r²SCAN gives Mg2ZnO3 (Immm) (+2.4% shear strain between [010] and [100]) a strain energy per atom of 2.293 meV/atom and a stress in shear of 3.244 GPa. r²SCAN predicts that Ti₃N₂ (#160) has a ρλ along the c-axis of 16.39 10⁻¹⁶ Ω m². MACE-MPA-0 (machine-learned potential) gives Sr4Mn4Sn3Ge (I4mm) (remark: not the ground state) a ΔE_f of -0.3 eV per atom. PET-OMat-S (machine-learned potential) predicts that Ga₅AlN₂P₄ (#156) has a softest optical mode frequency at q = 0 (negative if unstable) of 49.87 cm-1. GGA-PBEsol gives Lu₂ZrO₅ (#15) (remark: doubtful) a hole eff. mass (directional harmonic avg.) of 2.106 m₀. r2SCAN-L predicts that α′-Ag3In (Pm-3m) (+2.25% shear strain between [001] and [110]) (remark: doubtful) has a strain energy per atom of 0.082 meV/atom. M06-SX gives L21 HfPd₂Al an electronic DOS in a window of about ±0.4 eV centered on the Fermi energy of 0.388 states/eV per atom. HSE gives MgBeGe₂P₄ (#82) (+2% equibiaxial strain in (110)) (remark: without LO-TO splitting) an ω_max(Γ) of 512 cm-1. rev-vdW-DF2 gives AgAlS2 (P-4m2) (at 1 GPa) an average volume per atom of 21 A^3/atom. As measured, AgAlS2 (P3m1) at ambient pressure has a volume of 18.14 Å³/atom (diffraction). GGA-PBEsol gives Al₂PSb (#156) (under uniaxial strain of -3% in the [112̄0] direction) an average volume per atom of 24 A^3/atom. EAM (force field) predicts that TiCu₂ (#191) has an average volume per atom of 14 A^3/atom. HSE06+D3(BJ) predicts that In₂TeS (#1) has a calculated VBM–CBM gap of 1.5 eV. GGA-PBEsol gives La2MgScNi4Ga4 (C2/m) an average volume per atom of 18 A^3/atom. GGA-PBEsol predicts that Al₃BAs₃Sb (#156) (remark: doubtful: differences from other cells or methods may come from unequal k-meshes, smearings or other settings; without LO-TO splitting) has an ω_max(Γ) of 536 cm-1. MS-PBEl gives BaAl (#221) an average volume per atom of 36 A^3/atom. r²SCAN predicts that MgZn₅TeSSe₄ (#8) has a ΔE_f of -0.9 eV per atom.